Calculated properties

HSE06 hybrid DFT gives Rb2NaTmCl6 [Fm-3m] (remark: 4f levels left out) a calculated E_g (direct) of 6.56 eV and a calculated band gap including spin-orbit coupling of 6.47 eV.
HSE06 hybrid DFT gives Al2CaP2 [P63/mmc] a calculated E_g (direct) of 2.46 eV.
HSE06 hybrid DFT gives ZnMgTe2 [Pmn21] a calculated E_g (direct) of 2.70 eV.
HSE06 hybrid DFT predicts that 6H hexagonal perovskite Ta2SrBa3O9 has a calculated E_g (direct) of 5.85 eV, a ρ of 6.73 g/cm³ and an energy above the lowest-energy combination of other phases of -26 meV/atom.
PBE0 gives α-Al2O3 a calculated E_g (direct) of 8.91 eV, a ρ of 4.00 g/cm³ and an energy above the lowest-energy combination of other phases of -347 meV/atom. When it is measured, the band gap is 9.0 eV (sapphire) and the density is 4 g/cm³ (hexagonal).
HSE06 hybrid DFT predicts that Zn2PN3 [Cmc21] has a calculated E_g (direct) of 4.85 eV.
HSE06 hybrid DFT gives Nd5NaSe8 [I-4] (remark: 4f levels left out) a calculated E_g (direct) of 2.33 eV and a calculated band gap including spin-orbit coupling of 2.16 eV.
HSE06 hybrid DFT gives CaAs2P [P-1] a calculated E_g (direct) of 0.32 eV and a ρ of 4.10 g/cm³.
r2SCANh gives Rb2Ge2S5 [C2/c] a calculated E_g (direct) of 3.61 eV, a calculated band gap including spin-orbit coupling of 3.61 eV, a ρ of 2.95 g/cm³ and an energy above the lowest-energy combination of other phases of -41 meV/atom. Experiment gives Rb2Ge2S5 (monoclinic) a density of 3.11 g/cm³ (calculated from lattice parameters, X-ray).
HSE06 hybrid DFT gives Al2Y4O9 [P21/c] a calculated E_g (direct) of 6.08 eV and a calculated band gap including spin-orbit coupling of 6.03 eV.
HSE06 hybrid DFT predicts that Zn3In2Te6 [R3] has a calculated E_g (direct) of 1.58 eV, a calculated band gap including spin-orbit coupling of 1.30 eV, a ρ of 5.54 g/cm³ and an energy above the lowest-energy combination of other phases of 17 meV/atom.
HSE06 hybrid DFT predicts that RbBSe3 [P21/c] has a calculated E_g (direct) of 2.63 eV and a calculated band gap including spin-orbit coupling of 2.52 eV.
HSE06 hybrid DFT predicts that Cu3Tb7Te12 [P1] (remark: 4f levels left out) has a calculated E_g (direct) of 1.74 eV and a calculated band gap including spin-orbit coupling of 0.74 eV.
PBE0 predicts that cubic TlI has a calculated E_g (direct) of 3.26 eV, a calculated band gap including spin-orbit coupling of 2.07 eV, a ρ of 7.13 g/cm³ and an energy above the lowest-energy combination of other phases of 41 meV/atom. In the lab, it shows a density of 7.37 g/cm³ (high-temperature cubic, powder, 293 K, X-ray density, X-ray diffraction). In the lab, TlI (Cmcm) shows a band gap of 2.8 eV and a band gap of 2.79 eV.
HSE06+D3 predicts that CuAsSe2 [Pnma] has a calculated E_g (direct) of 1.12 eV, a ρ of 5.93 g/cm³ and an energy above the lowest-energy combination of other phases of 12 meV/atom.
HSE06 hybrid DFT predicts that In4SnSe8 [R3m] has a calculated E_g (direct) of 0.57 eV.
HSE06 hybrid DFT gives Mg2C3 [C2/m] a calculated E_g (direct) of 3.10 eV.
HSE06 hybrid DFT predicts that InAsSe [C2/m] has a calculated E_g (direct) of 0.80 eV.
HSE06+D3 predicts that MgCu2SiSe2S2 [Pmn21] has a calculated E_g (direct) of 2.63 eV, a ρ of 4.25 g/cm³ and an energy above the lowest-energy combination of other phases of 23 meV/atom.
HSE06 hybrid DFT predicts that Sc2ZnSe4 spinel has a calculated E_g (direct) of 0.99 eV. As measured, it has a band gap of 1.35 eV (powder, diffuse reflectance).
HSE06 hybrid DFT predicts that Sn2O3 [R-3] has a calculated E_g (direct) of 3.50 eV.
HSE06 hybrid DFT predicts that KSi2N3 [Cmc21] has a calculated E_g (direct) of 5.49 eV.
HSE06 hybrid DFT predicts that CaBeSe2 [I-42d] has a calculated E_g (direct) of 3.28 eV and a calculated band gap including spin-orbit coupling of 3.25 eV.
r2SCAN+rVV10 gives GaSiAs [Imm2] a calculated E_g (direct) of 1.45 eV.
HSE06 hybrid DFT predicts that B-type Ho2O3 (remark: 4f levels left out) has a calculated E_g (direct) of 5.86 eV. In the lab, Ho2O3 (Ia-3) shows a band gap of 5.3 eV.
HSE06 hybrid DFT gives SbAsSe3 [Pnma] a calculated E_g (direct) of 0.98 eV and a calculated band gap including spin-orbit coupling of 0.89 eV.
HSE06 hybrid DFT predicts that Al2FeS4 [P-3m1] has a calculated E_g (direct) of 2.49 eV.
HSE06 hybrid DFT predicts that CaLiP [Pnma] has a calculated E_g (direct) of 2.03 eV, a ρ of 2.27 g/cm³ and an energy above the lowest-energy combination of other phases of -78 meV/atom.
HSE06 hybrid DFT predicts that CdMg2O3 [P-3m1] has a calculated E_g (direct) of 3.83 eV, a ρ of 5.49 g/cm³ and an energy above the lowest-energy combination of other phases of 55 meV/atom.
HSE06 hybrid DFT predicts that PdVO4 [I41md] has a calculated E_g (direct) of 1.77 eV.
HSE06 hybrid DFT predicts that Ba2SmInSe5 [Cmc21] (remark: 4f levels left out) has a calculated E_g (direct) of 1.97 eV and a calculated band gap including spin-orbit coupling of 1.87 eV.
HSE06 hybrid DFT gives CuCdAlTe3 [Cc] a calculated E_g (direct) of 1.74 eV, a ρ of 5.40 g/cm³ and an energy above the lowest-energy combination of other phases of 15 meV/atom.